Formula, Space group, System, Method, Remark, Result, experiment
monoclinic LuS4Sb, C2/c, -, DFT-PBEsol, doubtful: it relaxed to a cell whose proportions differ from the given one's by over 8%, ΘD (elastic) 232.4 K, -
rhombohedral scandium oxide (Sc2O3), R-3, -, G0W0+BSE, -, binding energy of the lowest zero-momentum exciton 0.597 eV; lowest dipole-allowed exciton energy 6.399 eV; n_BSE(589 nm) 2.026, "Sc2O3 (Ia-3): refractive index 1.9943 (single crystal, at 589.3 nm, small-prism refractometry)"
Hg4CdS5, I-4m2, -, DFT-PBEsol, -, bulk modulus K 60 GPa, -
orthorhombic Fe2IrRuSn4Sr2, C222, keeping the Sr2IrRuFe2Ge4 lattice, DFT-PBEsol, -, mean NN distance 2.595 Å; mean bond length between the Sn site and its 4 nearest neighbours 2.457 Å, -
tetragonal CdHg4Te5, I-4m2, -, DFT-PBEsol, -, C44 20.24 GPa; Voigt-Reuss-Hill Poisson ratio ν_VRH 0.349; polycrystalline longitudinal sound velocity 2.845 km/s; aggregate shear-wave velocity VS 1.369 km/s; ΘD (elastic) 140.7 K, -
orthorhombic MoTa, Imma, -, DFT-r2SCAN, -, "near-Fermi-level density of states (DOS, window half-width ≈ 0.2 eV) 0.559 states/eV per atom; mean magnitude of the group velocity on the Fermi surface 6.321 10⁵ m/s; direction-averaged Drude plasma frequency 6.600 eV; ρ0λ averaged over transport directions 8.647 10⁻¹⁶ Ω m²", -
MgAgZn, P-6m2, -, PET-MAD-S 1.6 (machine-learned potential), -, C44 26.96 GPa; Voigt-Reuss-Hill Poisson ratio ν_VRH 0.285; polycrystalline longitudinal sound velocity 4.371 km/s; aggregate shear-wave velocity VS 2.396 km/s; ΘD (elastic) 307.6 K, -
rhombohedral IrRbS2, R-3m, -, DFT-PBEsol, -, calculated direct band gap 1.327 eV, -
orthorhombic B2Rh, Pmmn, -, DFT-r2SCAN, -, ρ 7.500 g/cm3; mean NN distance 1.903 Å; cell length a 2.982 Å; cell length b 4.606 Å; length of lattice vector c 4.014 Å; mean bond length between the Rh site and its 8 nearest neighbours 2.203 Å, -
Ca6AlPbO2, Fm-3m, -, DFT-PBEsol, -, ΔHf -1.47 eV per atom, -
Ce3Ni2O6, I4/mmm, -, PBEsol+U, -, magnetic moment per atom 0.36 Bohr magnetons per atom, -
rhombohedral O2SiV, R-3m, -, r2SCAN+SOC, -, "near-Fermi-level density of states (DOS, window half-width ≈ 0.2 eV) 0.617 states/eV per atom", -
trigonal AlO3Sn, P-31m, -, MS-B86bl, -, hole effective mass mh* harmonically averaged over directions 0.490 m₀, -
Ga3AlPAs3, Pmm2, -3% biaxial strain in the (001) plane, DFT-r2SCAN, -, calculated direct band gap 1.614 eV, -
monoclinic Br2Cs2HfI4, C2/m, keeping the Tl2HfBr2I4 lattice, TM, -, calculated energy gap 2.20 eV, -
tetragonal BaCu2Pt2, I4/mmm, -, DFT-HSE06, -, "near-Fermi-level density of states (DOS, window half-width ≈ 0.2 eV) 0.249 states/eV per atom", -
Fe9Ge, C2/m, at 10 GPa, HISS, -, "near-Fermi-level density of states (DOS, window half-width ≈ 0.2 eV) 0.325 states/eV per atom; spin polarization around the Fermi energy -42.12 %; maximum local spin moment 2.946 μ_B", -
PbSn5Te6, C2/m, -, DFT (LDA), doubtful: it includes the strain energy of another functional's geometry, ΔHf -0.28 eV per atom, -
tetragonal Au2CeSi2, I4/mmm, -, DFT-PBEsol, -, magnetic moment per atom 0.12 Bohr magnetons per atom, -
orthorhombic B4MgSc, Pmma, 2:2 superlattice, PET-MAD-S 1.6 (machine-learned potential), -, polycrystalline shear modulus in the Voigt-Reuss-Hill approximation 135.5 GPa; modulus of elasticity (Hill average) 309.2 GPa; Voigt-Reuss-Hill Poisson ratio ν_VRH 0.141; polycrystalline longitudinal sound velocity 10.06 km/s; aggregate shear-wave velocity VS 6.506 km/s; ΘD (elastic) 995.8 K, -
CsNaCdTe2, I-4m2, -, r2SCAN-L, -, ΔHf -0.99 eV per atom, -
Ga4AlP3As2, R3m, -, DFT-r2SCAN, -, "wavenumber of the lowest-lying optical phonon at the Brillouin zone centre (negative if imaginary) 50.56 1/cm; κl,avg (300 K) 32.05 W m⁻¹ K⁻¹; 300 K lattice thermal conductivity (LTC) transverse to the c axis 37.38 W m⁻¹ K⁻¹; c-axis lattice thermal conductivity at 300 K 21.39 W m⁻¹ K⁻¹; average κL at 300 K (isotopically pure) 32.76 W m⁻¹ K⁻¹", -
cubic AgAlNiTi, F-43m, -, DFT-PBEsol, -, C44 75.15 GPa; direction-averaged Drude plasma frequency 3.346 eV; ρ0λ averaged over transport directions 15.47 10⁻¹⁶ Ω m²; Voigt-Reuss-Hill Poisson ratio ν_VRH 0.382, -
RbCsY2Se4, P-6m2, -, DFT-r2SCAN, -, ρ 4.677 g/cm3; mean NN distance 3.050 Å; cell length a 4.231 Å; length of lattice vector c 16.31 Å; mean bond length between the Y site and its 6 nearest neighbours 2.896 Å, -
triclinic AuGaSnZr, P-1, -, DFT (LDA), -, "near-Fermi-level density of states (DOS, window half-width ≈ 0.4 eV) 0.443 states/eV per atom", -
tetragonal Ba2CdO6W, I4/m, 6 GPa, DFT-HSE06, -, cell length a 5.801 Å; length of lattice vector c 8.296 Å; ρ 7.934 g/cm3; mean NN distance 2.104 Å; distance from cadmium to the closest atom in its first coordination shell 2.233 Å; longest Cd bond length in the first coordination shell 2.244 Å, -
tetragonal BaGe2Ir2La, P4mm, -, DFT-r2SCAN, -, "near-Fermi-level density of states (DOS, window half-width ≈ 0.2 eV) 0.575 states/eV per atom; direction-averaged Drude plasma frequency 2.240 eV; in-plane Drude plasma frequency 2.369 eV; free-carrier plasma energy in the c direction 1.958 eV; ρ0λ averaged over transport directions 34.34 10⁻¹⁶ Ω m²; in-plane ρ0 × λ (⊥ c) 30.70 10⁻¹⁶ Ω m²", -
tetragonal Mo5V3, P4/mmm, 16 GPa, DFT-r2SCAN, -, change in cell volume -5.630 %, -
TaVMn4Ga2, I4/mmm, -, DFT-PBEsol, doubtful, Voigt-Reuss-Hill Poisson ratio ν_VRH 0.287; polycrystalline longitudinal sound velocity 5.875 km/s; aggregate shear-wave velocity VS 3.212 km/s; ΘD (elastic) 459.8 K, -
hexagonal tricopper silicide (Cu3Si), P6_3/mmc, -, HSE12s, -, calculated energy gap 0.00 eV, -
In4N2PBi, P3m1, -, DFT-HSE06, -, calculated energy gap 0.00 eV, -
monoclinic N3Ta4Ti2, Cm, -, mBEEF, -, ΔHf -1.09 eV per atom, -